{"formula": "ZrPtSi", "sg": "Pnma", "xc": "BEEF-vdW", "remark": "doubtful: it includes the strain energy of another functional's geometry", "formation energy [eV per atom]": -1.12}
{"formula": "NbWSe5", "sg": "P21/m", "xc": "HSE06 hybrid DFT", "remark": "doubtful: it includes the strain energy of another functional's geometry", "formation energy [eV per atom]": -0.65}
{"formula": "NbNi₃", "sg": "P6₃/mmc", "xc": "DFT (PBEsol)", "formation energy [eV per atom]": -0.32, "lab value": "NbNi3 (Pmmn): formation enthalpy -127.2 kJ/mol, or -0.3296 eV/atom (powder, calorimetry)"}
{"formula": "BaAl4S7", "sg": "C2/c", "xc": "DFT (PBEsol)", "formation energy [eV per atom]": -1.28}